First-principles data

SrPd3AgAu (P-6m2)
functional: r2SCAN
formation energy from the elements: -0.4 eV/atom

Li2Cu2HfTe4 (lithium copper hafnium telluride) (C2/m)
functional: r2SCAN+rVV10
formation energy from the elements: -0.7 eV/atom

intermetallic LaPd4CuZn2 (R-3m)
functional: r2SCAN
formation energy from the elements: -0.6 eV/atom

MgHgSe2 (P3m1)
functional: r2SCAN+rVV10
formation energy from the elements: -0.8 eV/atom

LiAm2Br6 (C2/m)
functional: r2SCAN+rVV10
formation energy from the elements: -1.9 eV/atom

Hf2Ni3Ga5 (Cmc21)
functional: r2SCAN
formation energy from the elements: -0.5 eV/atom

intermetallic PdCuAl (Cmcm)
functional: r2SCAN
formation energy from the elements: -0.6 eV/atom

PuCsH2Cl8 (P-1)
functional: r2SCAN+rVV10
formation energy from the elements: -1.5 eV/atom

Sr6As3F (Cmc21)
functional: r2SCAN+rVV10
formation energy from the elements: -1.6 eV/atom

intermetallic Sc4NiCu2Ga (R-3m)
functional: r2SCAN
formation energy from the elements: -0.4 eV/atom

intermetallic NiPt (I4/mmm)
functional: r2SCAN
formation energy from the elements: -0.1 eV/atom
experiment: NiPt (P4/mmm): formation enthalpy = -19 kJ/mol (298 K, calorimetry)

Pd2LaSbAs (P4/nmm)
functional: r2SCAN
formation energy from the elements: -1.0 eV/atom

intermetallic Y2RhAl (P21/m)
functional: r2SCAN
formation energy from the elements: -0.7 eV/atom

SrGdAuSe3 (Cmcm)
functional: r2SCAN+rVV10
formation energy from the elements: -1.7 eV/atom

V4O7F5 (P1)
functional: r2SCAN+U
formation energy from the elements: -2.6 eV/atom

Ag6Cl5F (C2/m)
functional: r2SCAN
formation energy from the elements: -0.7 eV/atom